Simulation summary

Task: estimate the r2SCAN+rVV10 result for the (1 2 1) surface plane of tetragonal InLa$_4$ [I4/m, #87].
Answer: γ$_{surf}$ 0.9 J/m^2

Q: What does HSE (33% exact exchange) with charged-cell correction give for ZnO, doped with 10^15.1 cm⁻³ Li, grown at 1100 °C with anion share 0.81 and 10^0 bar of hydrogen, annealed at 1100 °C (remark: hydrogen from H2 or its compound with the anion, whichever gives it the lower chemical potential)?
A: The acceptor ionization energy is 0.499 eV.

In experiments on CdAl2S4 (I-4), the band gap is 4.2 eV (tetragonal, approximate).
Q: What does GW (G0W0 from r2SCAN) give for defect chalcopyrite cadmium thioaluminate?
A: The calculated band gap is 4.7 eV.

Q: What does r2SCAN give for GeSi alloy (Si fraction: 50%, dopant: Ga, doping level: 10^20/cm³, growth temperature: 650 °C) (remark: an upper limit)?
A: The base-10 logarithm of the compensating charge per cubic centimeter is 12.

Task: estimate the r²SCAN result for Ac2O2(SO4) [C2/c].
Answer: formation energy -3.0 eV atom⁻¹

As measured, ScVO4 (I41/amd) has a volume of 11.72 Å³/atom (diffraction).
Task: estimate the r²SCAN result for ScVO4 [Cmcm].
Answer: volume 13 Å³ per atom

Q: What does learned potential, on a structure that it relaxed and DFT didn't give for the (10-10) surface of ScNi4Cu [P-6m2]?
A: The MLIP adsorption energy of N (MLIP-relaxed structure, no DFT relaxation) is -1.32 eV.

Task: estimate the r²SCAN result for the (0 0 1) surface plane of orthorhombic MoNbTa [Fmm2, #42].
Answer: γ$_{surf}$ 2.6 J/m^2

Q: What does r²SCAN give for Al in Si(001) under +2% strain exposed to I at Δμ_I = −0.4 eV?
A: The critical Δμ for surface clearing is -1.16 eV, the averaged surface stress is -0.432 N/m and the absolute chemical potential offset from the nearest phase boundary is 0.63 eV.

Task: estimate the r2SCAN+rVV10 result for the (0001) surface of LiBi2Th4Te3 [R-3m].
Answer: electron work function 3.2 eV

Q: What does r²SCAN give for hexagonal CuPS$_2$Ta$_2$ [P6$_3$mc, #186]?
A: The volume is 16 Å³ per atom.

Task: estimate the r²SCAN result for monoclinic NpO$_3$ (neptunium trioxide) [C2/m, #12].
Answer: total magnetic moment per atom 0.0 μB per atom